Simulation summary

orthorhombic AsTaSe$_{4}$ in Cmmm, orthorhombic was studied in PBEsol, where its heat of formation equals -0.24 eV per atom.
cubic LaPbAlNbO$_{6}$ in F$\bar{4}$3m, cubic ((111)-plane biaxial strain: +2%) was studied in PBE, where its average volume per atom equals 12.6 Å³ per atom.
monoclinic PtMoSe$_{4}$ in P2/m, monoclinic was studied in r2SCAN+rVV10, where its electronic DOS in a window of about ±0.2 eV centered on the Fermi energy equals 0.551 states/eV per atom.
hexagonal GaTe in P63/mmc was studied in PBE+D3(BJ), where its E − E(P63mc) equals -0.97 meV per atom.
Within SevenNet-0 (machine-learned potential), monoclinic La$_{3}$YO$_{6}$ in Pm, monoclinic is found to have an average volume per atom of 16.0 Å³ per atom.
L12 Ni$_{3}$Ge was studied in revPBE (remark: doubtful), where its electronic DOS in a window of about ±0.2 eV centered on the Fermi energy equals 0.494 states/eV per atom.
As measured, HInO2 (Pmn21) has an optical gap of 3.7 eV (at an unstated temperature, by diffuse reflectance, on a powder). orthorhombic HInO$_{2}$ in Pmn2$_{1}$, orthorhombic was studied in r²SCAN, where its calculated E$_{g}$ (direct) equals 2.546 eV.
Within RPBE, rhombohedral TaSSe in R3m, rhombohedral is found to have an electronic DOS in a window of about ±0.2 eV centered on the Fermi energy of 0.783 states/eV per atom and an average Fermi velocity of 2.570 10⁵ m/s.
hexagonal MoReS$_{2}$Se$_{2}$ in P$\bar{6}$m2, hexagonal ((0001)-plane biaxial strain: -1.6%) was studied in r²SCAN, where its electronic DOS in a window of about ±0.2 eV centered on the Fermi energy equals 0.303 states/eV per atom.
Within r²SCAN, VAsO4F in C2/c is found to have a highest spin moment of any atom of 1.020 Bohr magnetons.
hexagonal Ca$_{3}$Ag$_{3}$PBi$_{2}$ in P$\bar{6}$, hexagonal was studied in LDA (remark: without LO-TO splitting), where its highest optical phonon frequency at Γ equals 258 cm^-1.
Within EAM (force field), orthorhombic Fe$_{2}$PtPd in Cmmm, orthorhombic is found to have a bulk modulus K of 194 GPa.
rhombohedral ZrSiC$_{2}$ in R3m, rhombohedral (+1.5% uniaxial strain parallel to [0001]) was studied in WC, where its average volume per atom equals 13.2 Å³ per atom.
trigonal Cd$_{2}$ZnCl$_{6}$ in P$\bar{3}$m1, trigonal was studied in PET-MAD-S 1.6+D3(BJ) (machine-learned potential), where its G$_{VRH}$ equals 11.43 GPa, its modulus of elasticity (Hill average) equals 29.68 GPa, its elastic stiffness coefficient c$_{11}$ equals 62.07 GPa, its elastic stiffness coefficient c$_{12}$ equals 28.64 GPa, its elastic stiffness coefficient c$_{13}$ equals 10.78 GPa and its elastic stiffness coefficient c$_{33}$ equals 25.84 GPa.
Within PBE, orthorhombic HfZr$_{2}$SiO$_{8}$ in Pmm2, orthorhombic (fixed HfZr$_{2}$TiO$_{8}$ cell) is found to have a mean NN distance of 2.013 angstrom and a mean Si-site bond distance (CN = 4) of 1.952 angstrom.
Within SevenNet-0 (machine-learned potential), monoclinic Sc$_{4}$O$_{3}$Te$_{3}$ in P2/m, monoclinic (remark: doubtful: it relaxed to a cell whose proportions differ from the given one's by over 8%) is found to have a heat of formation of -2.00 eV per atom.
ScTiN2 in Pmmn (on the lattice of ScInN2) was studied in RPBE, where its electronic DOS in a window of about ±0.2 eV centered on the Fermi energy equals 0.422 states/eV per atom.
trigonal Te in P3121 (-1% biaxial strain in the (0001) plane) was studied in PBE+D3(BJ), where its E$_{strained}$ − E$_{unstrained}$ equals 0.939 meV per atom and its average in-plane stress (tensile positive) equals -0.484 GPa.
Cu2InSb in P4/mmm (on the lattice of Ag2InSb) was studied in PBEsol (remark: doubtful), where its electronic DOS in a window of about ±0.2 eV centered on the Fermi energy equals 0.426 states/eV per atom.
W2MoCrC4 in Cm was studied in r²SCAN, where its ρ equals 11.76 g/cm³, its mean NN distance equals 2.141 angstrom, its lattice parameter along the a axis equals 5.763 angstrom, its cell parameter along the b axis equals 11.13 angstrom, its unit-cell parameter c equals 5.741 angstrom and its conventional unit cell angle β equals 120.1 °.
orthorhombic Sc$_{2}$GaN$_{3}$ in Immm, orthorhombic (+3.6% uniaxial strain parallel to [100]) was studied in PBEsol, where its lowest zone-centre optic mode frequency (negative when imaginary) equals 101.6 cm^-1.
Within LDA, trigonal PbSi$_{3}$Ge$_{4}$ in P3m1, trigonal (remark: doubtful: it includes the strain energy of another functional's geometry) is found to have a heat of formation of 0.16 eV per atom.
Within PBEsol, cubic Nb$_{4}$AlTe$_{8}$ in F$\bar{4}$3m, cubic ((111)-plane biaxial strain: +3%) is found to have an electronic DOS in a window of about ±0.4 eV centered on the Fermi energy of 0.540 states/eV per atom, an E$_{strained}$ − E$_{unstrained}$ of 14.01 meV per atom and an average in-plane stress (tensile positive) of 3.144 GPa.
HgMgHF₃ in Cmcm was studied in optB88-vdW, where its hole conductivity effective mass (directional harmonic mean) equals 1.868 mₑ.